Nb2CAs MAX phase (P63/mmc) by AM05 → compression modulus 224 GPa [observed: bulk modulus = 224 GPa (MAX phase)]
carbon (C) (Fd-3m) by PBE+D3 → compression modulus 442 GPa [observed: bulk modulus = 444.8 GPa (diamond, Brillouin scattering)]
sphalerite-type cadmium selenide by rev-vdW-DF2 → compression modulus 48 GPa [observed: CdSe (wurtzite, P63mc): bulk modulus = 53 GPa]
lead (Pb) (Fm-3m) by r2SCAN+rVV10 → compression modulus 48 GPa [observed: bulk modulus = 44.7 GPa (cubic, 300 K)]
orthorhombic bismuth sulfide by BEEF-vdW, under hydrostatic pressure → compression modulus 17 GPa [observed: bulk modulus = 36.6 GPa]
TiOCl (Pmmn) by HSE06+D3 → compression modulus 47 GPa [observed: bulk modulus = 31 GPa (orthorhombic layered oxyhalide, ambient-pressure phase, 300 K, synchrotron x-ray powder diffraction)]
rock-salt NaCl (Fm-3m) by DFT (PBE) → compression modulus 24 GPa [observed: bulk modulus = 24.1 GPa]
LiLuF4 (I41/a) by rev-vdW-DF2 → compression modulus 87 GPa [observed: bulk modulus = 85 GPa (scheelite, 298 K, Birch-Murnaghan fit, synchrotron powder XRD)]
CeVO4 (I41/amd) by PBE+U, Reuss's bound, as under hydrostatic pressure → compression modulus 89 GPa [observed: bulk modulus = 112 GPa (powder, high-pressure XRD)]
413 MAX phase AlTi4N3 by RPBE → compression modulus 188 GPa [observed: bulk modulus = 216 GPa (powder, synchrotron X-ray diffraction in a diamond anvil cell to 55 GPa)]
MnP-type cobalt monophosphide by HSE06+D3 → compression modulus 229 GPa
dolomite calcium magnesium carbonate by PBE+D3 → compression modulus 94 GPa [observed: bulk modulus = 90.7 GPa (dolomite, powder, K0' = 4, high-pressure X-ray diffraction)]
hexagonal magnesium diboride by r2SCANh → compression modulus 154 GPa [observed: bulk modulus = 151 GPa (X-ray powder diffraction in diamond anvil cell)]
γ-copper(I) iodide (F-43m) by rev-vdW-DF2 → compression modulus 43 GPa [observed: bulk modulus = 35.5 GPa]
scheelite-type barium molybdate (I41/a) by r2SCANh → compression modulus 64 GPa [observed: bulk modulus = 56 GPa (scheelite, high-pressure synchrotron powder X-ray diffraction)]
CuSiO3·H2O (R-3) by optB86b-vdW → compression modulus 92 GPa